{"compound": "gamma-indium monoselenide", "space_group": "R3m", "experiment": "formation enthalpy -118 kJ/mol (at 298 K)", "method": "BEEF-vdW", "ΔHf [eV per atom]": -0.5}